When SrTiF6 (Fm-3m) is calculated with PET-MAD-S 1.6 (machine-learned potential), the atomic volume is 19.7 Å³/atom.

We ran DFT (r2SCAN) on Nb5Ge (Cmmm) and found that its atomic volume is 17.5 Å³/atom.

Measurements on unstrained GaNbO4 (C2) find a volume of 12.59 Å³/atom (diffraction). When GaNbO4 (C2/m) (+4.5% biaxial strain in the (010) plane) is calculated with PET-MAD-S 1.6 (machine-learned potential), the atomic volume is 13.1 Å³/atom.

As measured, YInO3 (P63cm) has a volume of 13.86 Å³/atom (diffraction). We ran DFT-PBEsol on YInO3 (Pnma) and found that its atomic volume is 12.8 Å³/atom.

Measurements on SZn (4-layer polytype, P63mc) find a volume of 19.81 Å³/atom (diffraction). We ran SCAN+rVV10 on 6H-SZn and found that its atomic volume is 19.2 Å³/atom.

We ran DFT (r2SCAN) on AgKTe (P-6m2) and found that its atomic volume is 32.4 Å³/atom.

When In2SiTe4Zn (I-42m) is calculated with hybrid DFT (HSE06), the atomic volume is 30.4 Å³/atom.

We ran PET-MAD-S 1.6 (machine-learned potential) on Si3Sn (P-4m2) (1 GPa) and found that its atomic volume is 23.2 Å³/atom.

We ran rVV10 on F2OS (P1) (remark: doubtful) and found that its atomic volume is 16.6 Å³/atom.

When Si8TaW3 (Pmmm) is calculated with AM05, the atomic volume is 13.6 Å³/atom.

We ran hybrid DFT (HSE06) on LuAl2Si2 (P-3m1) (+1.6% biaxial strain in the (0001) plane) and found that its atomic volume is 19.8 Å³/atom.

We ran DFT (r2SCAN) on Ta4Ti (R-3m) and found that its atomic volume is 17.8 Å³/atom.

We ran optB88-vdW on AlV5 (Cmmm) and found that its atomic volume is 13.6 Å³/atom.

We ran DFT-PBEsol on Ga2O6Zn3 (R3m) and found that its atomic volume is 11.1 Å³/atom.

We ran hybrid DFT (HSE06) on Al2AsO8P (Cmmm) and found that its atomic volume is 8.4 Å³/atom.

When Ag2Ga2LaSr (P-3m1) is calculated with DFT (LDA), the atomic volume is 23.1 Å³/atom.